At the PBEsol level, Ca4P2ClBr [P2/m] shows a calculated smallest valence-to-conduction band gap at the same k-point of 1.367 eV. According to SCAN0, MgZn2SeTe2 [P3m1] (+2.4% uniaxial strain along [0001]) has a calculated smallest valence-to-conduction band gap at the same k-point of 2.240 eV. According to HSE06+D3, HgPtCl6 [C2/m] (-1.5% uniaxial strain along [001]) has a calculated smallest valence-to-conduction band gap at the same k-point of 2.596 eV, an energy relative to the unstrained structure of 0.510 meV/atom and a uniaxial stress σ (positive in tension) of -0.379 GPa. According to GW (G₀W₀@r²SCAN), HfS2 (hafnium disulfide) [R-3m] (+1% uniaxial deformation along [0001], cell otherwise fixed) has a calculated smallest valence-to-conduction band gap at the same k-point of 3.382 eV. At the r2SCAN level, Au2MgSiTe4 [I-4] shows a calculated smallest valence-to-conduction band gap at the same k-point of 0.489 eV. At the HSE12s level, NaCsTe [F-43m] shows a calculated smallest valence-to-conduction band gap at the same k-point of 2.580 eV. At the LDA (VWN) level, Na2ScSbS4 [P2/m] shows a calculated smallest valence-to-conduction band gap at the same k-point of 1.488 eV. According to mTASK, TeCl3 [Cm] has a calculated smallest valence-to-conduction band gap at the same k-point of 3.663 eV. At the GW (G₀W₀@HSE06) level, Ca2HgZnS4 [R3m] shows a calculated smallest valence-to-conduction band gap at the same k-point of 2.357 eV. In experiments on AgCd2GaSe4 (Pmn21), the band gap is 1.7 eV (293 K, optical absorption edge). At the HSE06 level, wurtz-stannite AgCd2GaSe4 [Pmn21] shows a calculated smallest valence-to-conduction band gap at the same k-point of 1.495 eV and a hole effective mass (harmonic mean over directions) of 0.332 mₑ. At the DD-r²SCANH+SOC level, Ba4Hf3O10 [I4/mmm] ([100]–[001] shear strain: +0.75%) shows a calculated smallest valence-to-conduction band gap at the same k-point of 6.226 eV. At the PBEsol level, Mg3CdSe4 [R-3m] shows a calculated smallest valence-to-conduction band gap at the same k-point of 1.392 eV. According to HSE06, CsK3Cl4 [Cmmm] has a calculated smallest valence-to-conduction band gap at the same k-point of 6.181 eV. According to HSE06, Y3ScC2S2 [P3m1] has a calculated smallest valence-to-conduction band gap at the same k-point of 1.028 eV. Experimentally, unstrained Sr2Nb2O7 (layered perovskite, Cmc21) has a band gap of 4.0 eV. According to CAM-B3LYP, Sr2Nb2O7 (strontium pyroniobate) [C2/m] (lattice fixed to that of Ca2Nb2O7) has a calculated smallest valence-to-conduction band gap at the same k-point of 9.030 eV. At the B1WC level, ZnBeSi2As4 [I-4] shows a calculated smallest valence-to-conduction band gap at the same k-point of 1.847 eV. At the HSEsol level, Pb4CdS3Se2 [I4mm] shows a calculated smallest valence-to-conduction band gap at the same k-point of 0.856 eV. At the vdW-DF3-opt2 level, KSr2O6I [R-3] shows a calculated smallest valence-to-conduction band gap at the same k-point of 3.135 eV. According to HSE06, Na2InGaTe4 [I-42m] has a calculated smallest valence-to-conduction band gap at the same k-point of 1.364 eV and a hole effective mass (harmonic mean over directions) of 0.915 mₑ. At the HSE06 level, Li4RaSb2 [R-3m] (biaxially strained by +0.5% in the (0001) plane) shows a calculated smallest valence-to-conduction band gap at the same k-point of 1.575 eV, an energy relative to the unstrained structure of 0.321 meV/atom and an average in-plane stress (tensile positive) of 0.396 GPa. At the HSE06 level, Sc2In2YN5 [R3m] shows a calculated smallest valence-to-conduction band gap at the same k-point of 2.836 eV and a hole effective mass (harmonic mean over directions) of 0.411 mₑ. According to AM05, CaCdOSe [P63mc] has a calculated smallest valence-to-conduction band gap at the same k-point of 1.178 eV. At the r2SCAN level, PtN2 [Pa-3] (-1.5% uniaxial strain along [001]) shows a calculated smallest valence-to-conduction band gap at the same k-point of 1.846 eV. According to HSE06, YAgTe2 [P3m1] has a calculated smallest valence-to-conduction band gap at the same k-point of 2.436 eV. At the mTASK level, SrCaAgAs [F-43m] shows a calculated smallest valence-to-conduction band gap at the same k-point of 0.932 eV. According to r²SCAN+D3(BJ), SrCaNBr [R-3m] has a calculated smallest valence-to-conduction band gap at the same k-point of 2.510 eV. According to HSE06, Y2ZnGeN4 [I-4] (lattice fixed to that of Sc2ZnGeN4) has a calculated smallest valence-to-conduction band gap at the same k-point of 3.885 eV. Experiment gives In0.5Al0.5P (zincblende random alloy, F-43m) a smallest direct gap of 2.6 eV (film, low-temperature optical absorption). According to mBJ, InAlP2 [P-4m2] (biaxially strained by +3% in the (001) plane) has a calculated smallest valence-to-conduction band gap at the same k-point of 2.433 eV. According to r²SCAN+D3(BJ), KNaCdTe2 [I-4m2] has a calculated smallest valence-to-conduction band gap at the same k-point of 1.522 eV. At the r²SCAN+D3(BJ)+SOC level, K3H2F [P-3m1] shows a calculated smallest valence-to-conduction band gap at the same k-point of 4.477 eV. At the HSE06 level, Li2CaMgBr4Cl2 [P1] (-1% uniaxial strain along [010]) shows a calculated smallest valence-to-conduction band gap at the same k-point of 5.889 eV. At the DD-RSH-CAM+SOC level, Ba2CN2Br2 [C2/m] (biaxially strained by -1% in the (001) plane) shows a calculated smallest valence-to-conduction band gap at the same k-point of 6.657 eV.